Nb$_{2}$Mn$_{3}$Rh [P6$_{3}$/mmc] / r2SCAN / volume per atom: 13.5 Å^3/atom
C$_{2}$H$_{8}$ClN$_{5}$O [P$\bar{1}$], -4.5% [001] uniaxial strain / PET-OMAD-S+D3(BJ) (machine-learned potential) / volume per atom: 9.2 Å^3/atom [observed: unstrained C2H8ClN5O (P-1): volume = 9.67 Å³/atom (120 K, diffraction)]
Al$_{4}$NAs$_{3}$ [Amm2], under 4 GPa pressure / PBEsol / volume per atom: 18.3 Å^3/atom
CoAsS [Pmn21], started as P21 / r2SCAN / volume per atom: 14.7 Å^3/atom [observed: CoAsS (Pca21): volume = 14.51 Å³/atom (diffraction)]
TiVCr2N4 [Pmm2], at 1.5 GPa / PET-OMat-S (machine-learned potential) / volume per atom: 8.8 Å^3/atom
BaVCoP$_{2}$ [I$\bar{4}$m2], under 1.5 GPa pressure / PBEsol / volume per atom: 18.0 Å^3/atom
Mg$_{2}$In$_{2}$S$_{3}$Te$_{2}$ [P$\bar{3}$m1] / HSE06+D3 / volume per atom: 26.1 Å^3/atom
Li$_{2}$Ni$_{3}$As [R$\bar{3}$m] / vdW-DF2 / volume per atom: 14.0 Å^3/atom
KAuSe [Cmcm] / BEEF-vdW / volume per atom: 32.6 Å^3/atom [observed: volume = 29.27 Å³/atom (diffraction)]
InGaP$_{2}$ [Pmm2] / OFR2 / volume per atom: 18.7 Å^3/atom
BaSr$_{4}$SnS$_{6}$ [C2/m] / LDA / volume per atom: 26.4 Å^3/atom
Co$_{2}$AgNi$_{5}$ [P2], biaxial ε$_{∥}$ = -0.75%, (001) plane / PET-OMat-S (machine-learned potential) / volume per atom: 11.5 Å^3/atom
zinc indium selenide (ZnIn$_{2}$Se$_{4}$) [R3m] / r²SCAN+D3(BJ) / volume per atom: 26.1 Å^3/atom [observed: ZnIn2Se4 (I-4): volume = 26.60 Å³/atom (diffraction)]
CuAl [P$\bar{6}$m2] / EAM (force field) / volume per atom: 15.0 Å^3/atom [observed: CuAl (C2/m): volume = 14.03 Å³/atom (diffraction)]
CrIr [P4/mmm] / PBEsol / volume per atom: 12.8 Å^3/atom
Sn7Si2C3 [P3m1], at 2 GPa / r2SCAN / volume per atom: 20.7 Å^3/atom